Simulation summary

Task: estimate the LDA result for Zn2SeTe in P-4m2 (+0.5% biaxial strain in the (100) plane).
Answer: computed E_g 0.72 eV
Measurements on unstrained ZnSe0.5Te0.5 (alloy, F-43m) find a band gap of 2.12 eV.

Q: What does PBE give for Pb4S3Se in No. 166 (ε_[0001] = -2.4%, uniaxial)?
A: The average lateral strain is 0.815 %.

Task: estimate the PET-OMat-S (machine-learned potential) result for IrNi3Si4 in No. 9 (remark: without LO-TO splitting).
Answer: ω_max(Γ) 448 cm^-1

Task: estimate the r²SCAN result for GaO3Sc in No. 167.
Answer: ρ 4.660 g cm⁻³, mean nearest-neighbor separation 1.861 Å, a-axis lattice constant 5.258 Å, c-axis length 14.53 Å and average of the 3 shortest interatomic distances from the Ga site 1.798 Å

Task: estimate the PBE result for Ru2Ta in No. 227.
Answer: ρ 13.65 g cm⁻³, mean nearest-neighbor separation 2.691 Å, a-axis lattice constant 7.198 Å and average of the 16 shortest interatomic distances from the Ta site 3.017 Å

Q: What does GW (G₀W₀@PBE) give for F3In in No. 221 (-3.6% (001) biaxial strain)?
A: The computed smallest direct gap is 8.616 eV.
In the lab, unstrained F3In (R-3c) shows a band gap of 8.2 eV.

Task: estimate the PBE result for a sheet of S4SnV (uniaxially strained in-plane by -2%, normal to a shortest lattice vector).
Answer: electronic density of states near the Fermi level (within about 0.2 eV) 0.404 states/eV per atom, degree of spin polarisation around E_F 67.52 % and highest spin moment of any atom 0.774 μ_B

Q: What does PBE give for δ-NW (ε_[1-100] = +3.6%, uniaxial) (remark: without LO-TO splitting)?
A: The ω_max(Γ) is 455 cm^-1.

Q: What does PBEsol give for w-BN (ε_[0001] = +2%, uniaxial)?
A: The elastic strain energy is 7.118 meV/atom and the uniaxial stress σ (positive in tension) is 19.45 GPa.

Task: estimate the MEAM (force field) result for fcc Ni (+0.75% (111) biaxial strain).
Answer: average volume per atom 11.0 Å³ per atom
When unstrained Ni (Fm-3m) is measured, the volume is 10.94 Å³/atom (diffraction).

Q: What does MACE-MPA-0+D3(BJ) (machine-learned potential) give for As4In5Sb in No. 160?
A: The lowest optical-branch frequency at the BZ center (negative for an imaginary mode) is 24.92 cm^-1.

Task: estimate the r²SCAN result for Ge3PbSi2 in No. 119.
Answer: average volume per atom 24.3 Å³ per atom